Computed values

crystal  space group  system  experiment  functional  remark  ionization energy [eV]
ordered In0.5Ga0.5S (100)  No. 31  7.5 Å film  -  r2SCAN+D3(BJ)  -  6.11
Mg3SSeTe (11-20)  No. 156  6.4 Å film  -  PBE0@PBE  -  6.54
α-SnSe  Pnma  sheet, 3 layers  SnSe (orthorhombic (GeS-type, Pnma)): ionisation energy = 4.92 eV ((100) face, XPS secondary cut-off)  HSEsol  -  4.74
Ga2TeSe  R3m  sheet, 2 layers  -  PBEsol+D3  doubtful  4.83
CaCdS2O8  Amm2  (010) surface, 6.9 Å film  -  revPBE+D3  -  7.21
Mg2CdZnO4  R3m  (11-20) surface, 7.8 Å film  -  HSE  -  6.84
ZrHfO4  P2/c  (001) surface, 7.9 Å film  -  RPBE  -  5.47
Pb3CdS4 (11-20)  No. 166  10.2 Å film  -  GGA-PBE  -  4.68
rock salt ScN (001)  No. 225  6.8 Å film  -  rev-vdW-DF2  -  3.76
rutile MgF2  P42/mnm  (001) surface, 10.7 Å film  -  rVV10  -  7.95
příbramite (CuSbSe2)  Pnma  (010) surface, 8.1 Å film  CuSbSe2 (Pnma): ionisation energy = 4.88 eV (hydrazine solution-processed film)  r²SCAN  -  5.11
CdSiBi2 (110)  No. 122  9.2 Å film  -  HSEsol  -  4.55
ScLuO3 (001)  No. 12  17.6 Å film  -  GGA-PBEsol  -  6.07
BaGa2As2 (010)  No. 14  14.8 Å film  -  HSE06@PBE  -  3.82
Ga2AlAsSb2 (010)  No. 44  8.5 Å film  -  HSE  -  5.08
TiSiC2 (11-20)  No. 156  6.5 Å film  -  GGA-PBEsol  -  4.32
LiI  Fm-3m  (110) surface, 4.2 Å film  LiI (Fm-3m): ionisation energy = 7.3 eV (photoemission threshold)  LAK  -  6.23
HgSO4  Pmn21  (100) surface, 9.8 Å film  -  GGA-PBE  -  7.57
InS  P-6m2  sheet, 4 layers  -  PBE+D3(BJ)  -  5.88
ordered Cs0.5Li0.5Br (100)  No. 129  15.7 Å film  -  SCAN  -  6.26
In3P2As  P3m1  (11-20) surface, 4.2 Å film  -  r²SCAN  -  5.51
AsSbSe2Te  No. 160  atomically thin sheet, 2 layers  -  PBE+D3  doubtful  5.21
HfSn3O8 (010)  No. 65  6.9 Å film  -  GGA-PBE  -  7.60
beta-Si3N4 (0001)  No. 176  5.8 Å film  -  DFT-LDA  -  6.32